[r2SCAN+U] trirutile Fe2TeO6: net magnetization = 0.00 μ_B/atom
[r2SCAN+rVV10] barium vanadium phosphide (BaVP) [No. 129]: net magnetization = 0.00 μ_B/atom
[r2SCAN] vanadium oxide (V4O9) [No. 62]: net magnetization = 0.15 μ_B/atom
[r2SCAN+rVV10] AgPuCl4 [C2/m]: net magnetization = 0.00 μ_B/atom
[r2SCAN] Gd6MoO12 [R-3]: net magnetization = 0.00 μ_B/atom
[r2SCAN] stannite Cu2MnSnS4 [I-42m]: net magnetization = 0.00 μ_B/atom; vs experiment: saturation moment per atom = 0.5875 μB (in a saturating field, 1.4 K, vibrating-sample magnetometry)
[r2SCAN] niobium vanadium selenide (Nb3VSe6) [No. 182]: net magnetization = 0.20 μ_B/atom
[r2SCAN] magnetite (Fe3O4) [Fd-3m]: net magnetization = 0.57 μ_B/atom; vs experiment: saturation moment per atom = 0.586 μB (magnetite, 0 K)
[r2SCAN] lanthanum copper oxide (La2Cu2O5) [No. 55]: net magnetization = 0.00 μ_B/atom
[r2SCAN+rVV10] yttrium scandium carbide (YScC) [No. 11]: net magnetization = 0.10 μ_B/atom
[r2SCAN] titanium vanadium oxide (TiV3O8) [No. 8]: net magnetization = 0.25 μ_B/atom
[r2SCAN] strontium cobalt oxide (Sr2Co2O5) [No. 9]: net magnetization = 0.00 μ_B/atom
[r2SCAN] nickel aluminum oxide (Ni2AlO4) [No. 227]: net magnetization = 0.43 μ_B/atom
[r2SCAN] potassium vanadium oxide (KV4O10) [No. 63]: net magnetization = 0.00 μ_B/atom
[r2SCAN+rVV10] Sr-Ni-Rh compound Sr6NiRh [No. 12]: net magnetization = 0.01 μ_B/atom
[r2SCAN+rVV10] C8H7EuO9S [P-1]: net magnetization = 0.23 μ_B/atom